Formula, Space group, System, Theory, Remark, Result, experiment
Mg₂ZrTiO₆, R3, superlattice period 1 + 1, SCAN, doubtful, electron effective mass m* 2.46 mₑ, -
Cu₂ScAlO₄, R-3m, superlattice period 1 + 1, MS2, -, average volume per atom 11.4 Å^3/atom, -
TaSeS, R3m, 1 + 1 superlattice, r2SCAN+D3(BJ), -, average volume per atom 21.0 Å^3/atom, -
Sr₂Fe₂BiAsN, Cm, superlattice period 1 + 1, PET-OMat-S (machine-learned potential), not the ground state, ΔHf -0.52 eV atom⁻¹, -
orthorhombic Cu₂GeSe₃, Imm2, -, DFT-r2SCAN, -, mass density 5.599 g/cc; average nearest-neighbor distance 2.387 angstrom; cell parameter a 3.985 angstrom; lattice parameter b 11.73 angstrom; length of lattice vector c 5.542 angstrom; mean Se–neighbor distance (4 nearest neighbors) 2.413 angstrom, "density = 5.57 g/cm³, a = 5.55 Å (on the paper's own axes)"
Cs₂AuCuSe₂, C2/m, -, PET-OMat-S+D3(BJ) (machine-learned potential), -, average volume per atom 37.0 Å^3/atom, -
InGa₃PNAs₂, Pmm2, superlattice period 1 + 1, PET-OMat-S (machine-learned potential), -, vt (polycrystal) 2.331 km s⁻¹; θD from the mean sound velocity 283.0 K, -
RhAuCd₂In₂, P4mm, superlattice period 1 + 1, DFT-HSE06, -, average volume per atom 22.4 Å^3/atom, -
In₂O, -, "two-dimensional structure, parallel-stacked bilayer with In directly above non-interfacial In", LDA (VWN), -, calculated bandgap 0.00 eV, -
HfZr₆In, P-6m2, -, WC, -, calculated bandgap 0.00 eV, -
Sn2Ge2SeSTe2, Pm, -, r2SCAN+rVV10, -, electron effective mass m* 0.29 mₑ, -
PdPtAuZn, P4/mmm, superlattice period 2 + 2, DFT-PBEsol, -, DOS near EF (about ±0.4 eV) 0.643 states/eV per atom, -
CdSiAsP, I212121, 1 + 1 superlattice, DFT-PBEsol, -, electron effective mass m* 0.21 mₑ, -
Sn₄S₂Se₅Te, P3m1, -, HSE06+D3(BJ), -, DOS near EF (about ±0.4 eV) 0.102 states/eV per atom, -
BeMgCdSSe₂, Pmm2, superlattice period 1 + 1, optPBE-vdW, -, electron effective mass m* 0.20 mₑ, -
Ce₂CuAgO₂S₂, P-4m2, superlattice period 1 + 1, DFT-r2SCAN, -, magnetic moment 0.25 μB per atom, -
TaMoRh2, P4/mmm, 1 + 1 superlattice, RPA@r2SCAN, -, ΔHf -0.32 eV atom⁻¹, -
U₂SbAsSe₂, P2₁/m, superlattice period 2 + 2, DFT-PBEsol, -, magnetic moment 0.81 μB per atom, -
HfZrNi₂Au₂Al₂, P-3m1, superlattice period 2 + 2, DFT-r2SCAN, -, DOS near EF (about ±0.4 eV) 0.435 states/eV per atom, -
Zr₂WSiGe, P2/m, superlattice period 4 + 4, PET-MAD-S 1.6 (machine-learned potential), -, average volume per atom 17.3 Å^3/atom, -
YBiO3, P-3m1, 2 + 2 superlattice, evGW@r2SCAN, -, calculated bandgap 3.42 eV, "YBiO3 (defective fluorite-type cubic, Fm-3m): smallest direct gap = 3.6 eV (film, spectroscopic ellipsometry and optical transmission)"
Sr₂AuBi, Fm-3m, -, DFT-HSE06, -, average volume per atom 32.0 Å^3/atom, -
HfTiO, P2/m, superlattice period 1 + 1, DFT (LDA), doubtful: it includes the strain energy of another functional's geometry, ΔHf -2.03 eV atom⁻¹, -
Co₂CuPtNi₂Si₆, Pm, superlattice period 1 + 1, DFT-r2SCAN, -, average volume per atom 13.2 Å^3/atom, -
Mg₂Ga₂S₅, -, "two-dimensional structure, bilayer, parallel stacking, S over Ga", rVV10, -, calculated minimum direct band gap 1.093 eV, -
low cristobalite (SiO₂), -, -, DFT-HSE06, -, harmonic mean of the directional hole effective masses 1.654 mₑ, -
BaSrGaNbO₆, F-43m, superlattice period 1 + 1, DFT-r2SCAN, doubtful, electron effective mass m* 1.40 mₑ, -
MnFeNi₄GaSi, P4/mmm, superlattice period 1 + 1, vdW-DF-cx, -, magnetic moment 0.86 μB per atom, -
Hf₂Pd₂Ni₂ZnGa, P-4m2, superlattice period 1 + 1, WC, -, DOS near EF (about ±0.4 eV) 0.607 states/eV per atom, -
K₂BiSbS₂Te₂, Pm, superlattice period 3 + 3, DFT-PBEsol, doubtful, harmonic mean of the directional hole effective masses 1.113 mₑ, -
ZrSeHI, -, "sheet, two layers, turned 180°, Se over I", vdW-DF-cx, -, adhesion energy between the two layers 0.224 J m-2, -
MnIr2Co, P4/mmm, -, SevenNet-0 (machine-learned potential), -, average volume per atom 12.8 Å^3/atom, -